{"formula": "orthorhombic HgO₃Pt", "sg": "Cmcm, #63", "case": "external pressure of 4 GPa", "xc": "revPBE", "volume per atom [Å³/atom]": 12.3}
{"formula": "rhombohedral As₂MgSn", "sg": "R3m, #160", "case": "under uniaxial strain of -3% in the [0001] direction", "xc": "MACE-MPA-0 (machine-learned potential)", "volume per atom [Å³/atom]": 28.2}
{"formula": "tetragonal LuNi₂B₂C (lutetium nickel borocarbide)", "sg": "I4/mmm, #139", "case": "(110) in-plane biaxial strain of +2.4%", "xc": "PET-OMAD-S (machine-learned potential)", "volume per atom [Å³/atom]": 10.6}
{"formula": "cubic ZrI₄ (zirconium tetraiodide)", "sg": "P4̄3m, #215", "xc": "DFT (LDA)", "volume per atom [Å³/atom]": 43.2}
{"formula": "orthorhombic AlAu", "sg": "Cmmm, #65", "xc": "DFT (r2SCAN)", "volume per atom [Å³/atom]": 17.0}
{"formula": "rhombohedral antimony", "case": "(0001) in-plane biaxial strain of -1%", "xc": "DFT-PBEsol", "volume per atom [Å³/atom]": 29.5, "expt.": "unstrained Sb (R-3m): volume = 30.14 Å³/atom (diffraction)"}
{"formula": "monoclinic CuFe₈Ni₃O₁₆", "sg": "C2, #5", "xc": "PBE+U", "volume per atom [Å³/atom]": 11.1}
{"formula": "tetragonal FeO₂Sr", "sg": "P4/mmm, #123", "case": "(001) in-plane biaxial strain of +2.4%", "xc": "PET-OMat-S (machine-learned potential)", "volume per atom [Å³/atom]": 14.9, "expt.": "unstrained FeO2Sr (P4/mmm): volume = 13.84 Å³/atom (diffraction)"}
{"formula": "hexagonal SSeW", "sg": "P6̄m2, #187", "xc": "PBE+D3(BJ)", "volume per atom [Å³/atom]": 18.6}
{"formula": "trigonal MoN₂V", "sg": "P3̄m1, #164", "case": "(0001) in-plane biaxial strain of -3%", "xc": "WC", "volume per atom [Å³/atom]": 8.7}
{"formula": "orthorhombic ordered ZnS₀.₆Se₀.₂Te₀.₂", "sg": "Imm2, #44", "xc": "DFT (LDA)", "volume per atom [Å³/atom]": 20.9}
{"formula": "tetragonal ordered Hf₀.₅Ti₀.₅O₂", "sg": "I4̄m2, #119", "xc": "DFT-PBEsol", "volume per atom [Å³/atom]": 12.6}